Calculations on Ge-site Bi (Bi_Ge) in rhombohedral germanium monosulfide (GeS) [R3m] (under -3% of biaxial strain in the (0001) plane, 1 in 16) with DFT (PBE) (remark: doubtful) yield a substitutional energy of 0.49 eV.
With SevenNet-l3i5 (machine-learned potential), we obtain for a neutral Sr-on-Sb antisite in SrCuSb [P63/mmc] (24-atom cell, from the pure elements) an E_form of 3.54 eV.
With DFT (PBEsol), we obtain for high tridymite (silica) a formation enthalpy of -2.75 eV per atom. In experiments on SiO2 (low quartz (α-quartz), P3121), the formation enthalpy is -3.147 eV/atom (298 K).
Calculations on bcc indium(001) (9.3 Å film) with r2SCAN meta-GGA yield a mean NN distance of 3.199 Å, a vertical distance between the film's topmost and bottommost nuclei of 7.150 Å and a smallest interatomic separation of 3.174 Å.
With PW91, we obtain for hexagonal close-packed zirconium(112̄0) (9.7 Å film) a N(E) within ~0.2 eV of EF of 1.117 states/eV per atom.
Calculations on Zr substituting for Sc in Na3ScCl6 [P21/c] (1 in 4) with r2SCANh yield a computed widest gap in the density of states around EF of 4.011 eV, a computed HOMO-LUMO energy gap ΔEHL of 1.382 eV, a total magnetization of the cell of 1 μB and a maximum local spin moment of 0.721 μB.
With rev-vdW-DF2, we obtain for a sheet of NbW3S8 [Cm] (1 layer) a formation enthalpy of -0.95 eV per atom.
Calculations on rock-salt LaSe [Fm-3m] with DFT (PBE) yield a cell length a of 6.106 Å. Measurements on it find a = 6.066 Å (NaCl type).
Calculations on Ga-site Si (Si_Ga) in hexagonal gallium nitride (1 in 18) with DFT-LDA yield a computed widest gap in the density of states around EF of 1.963 eV and a computed HOMO-LUMO energy gap ΔEHL of 0.000 eV. In the lab, undoped GaN (P63mc) shows a band gap of 3.39 eV (bulk).
Calculations on Al substituting for Si (site 1 of 2) in MgSiO3 [Imm2] (16.7% Al) with DFT (PBE) yield a cell length a of 2.840 Å, a b-axis length of 10.78 Å, a lattice parameter c of 5.896 Å, a mean distance between the dopant and its 6 nearest neighbours of 1.898 Å and a relative change in volume per atom of 1.760 %.
With DFT (PBE), we obtain for orthorhombic strontium hafnate (SrHfO₃) [Imma] a cell volume per atom of 13.9 Å³ per atom.
With HSE06@PBE, we obtain for orthorhombic GaAl₂N₃(010) [Imm2] (18.7 Å film) a computed smallest valence-to-conduction band gap at the same k-point of 3.889 eV. Experimentally, GaAl2N3 (alloy, P63mc) has a band gap of 4.87 eV (film, optical transmittance and reflectance).
Calculations on the neutral Si vacancy (V_Si) (site 2 of 3) in orthorhombic ordered Zr₀.₂₅Ti₀.₇₅Si [Cmc2₁] (32-atom cell, from the pure elements) with DFT (PBE) yield an E_form of 2.71 eV.
Calculations on the (100) surface of HfTiO4 [P-421m] (9.5 Å film) with DFT (PBE) yield a conduction band minimum below the vacuum level of 4.61 eV.
Calculations on trigonal VMoN₂(101̄0) [P3̄m1] (4.8 Å film) with DFT (PBEsol) yield an E_surf of 2.32 J/m².
Calculations on Mg3Zn5Te8 [Pmm2] with HSE06@PBE yield a computed widest gap in the density of states around EF of 2.365 eV and a computed HOMO-LUMO energy gap ΔEHL of 2.365 eV.